Computed values

compound & symmetry & system & lab value & theory & remark & result \\
\hline
orthorhombic CsCeCdSe₃ & Cmcm, no. 63 & - & volume 32.91 Å³/atom (153 K, diffraction) & DFT (PBEsol) & - & volume per atom 32.2 Å3/atom \\
AlB2-type TiB₂ & P6/mmm, no. 191 & - & formation enthalpy -293.3 kJ/mol & HSEsol & - & enthalpy of formation -1.20 eV per atom \\
paramelaconite (Cu₄O₃) & - & - & a = 5.837, c = 9.932 Å (paramelaconite) & r2SCAN+D4 & - & lattice parameter a 5.772 Å; cell length c 9.839 Å \\
tetragonal HfAu & P4/nmm, no. 129 & - & a = 3.46 Å (TiCu type (B11)) & r2SCAN+D3 & - & lattice parameter a 3.473 Å; cell length c 6.301 Å \\
Ba3InS4Cl & I4/mcm & - & - & HSE06+D3 & - & computed Eg^dir 4.03 eV \\
monoclinic Bi₇O₅F₁₁ & C2, no. 5 & r2SCAN-optimized structure & band gap 4.05 eV (UV-vis diffuse reflectance) & B3LYP & it relaxed far from the starting structure & computed Eg^dir 5.71 eV \\
chalcopyrite AgAlS₂ & - & - & a = 5.707, c = 10.28 Å (chalcopyrite, 298 K) & r2SCANh & - & lattice parameter a 5.732 Å; cell length c 10.334 Å \\
monoclinic KEuGeS₄ & P2₁, no. 4 & - & band gap 1.71 eV (monoclinic) & r2SCAN0 & - & computed Eg^dir 2.10 eV \\
orthorhombic CsBi₃Se₅ & Pnma, no. 62 & - & - & BLYP & - & enthalpy of formation -0.58 eV per atom \\
tetragonal Li₂PbGeS₄ & I4̄2m, no. 121 & - & band gap 2.41 eV & rev-vdW-DF2 & - & computed band gap 2.17 eV \\
h-LuMnO₃ & P6₃cm, no. 185 & - & - & PBE0 & - & magnetization M 0.27 Bohr magnetons per atom \\
NiSO4 & Cmcm & - & formation enthalpy -213 kcal/mol (298 K, dissociation pressure) & r2SCAN meta-GGA & - & enthalpy of formation -1.41 eV per atom \\
L21 Co₂MnGe & - & - & formation enthalpy -127 kJ/mol (give or take 0.031, at 298 K, by direct synthesis calorimetry) & BLYP & - & enthalpy of formation -0.10 eV per atom \\
corundum-type Rh₂O₃ & - & r2SCAN-optimized structure & band gap 1.4 eV (I) & B3LYP & - & computed band gap 2.82 eV \\
orthorhombic HgCdSBr & Cmmm, no. 65 & - & HgCdSBr (orthorhombic): band gap 2.41 eV & r2SCANh & - & computed band gap 0.00 eV \\
KEuPSe4 & P21/m & - & - & PBE0 & - & Eu spin moment 6.93 Bohr magnetons \\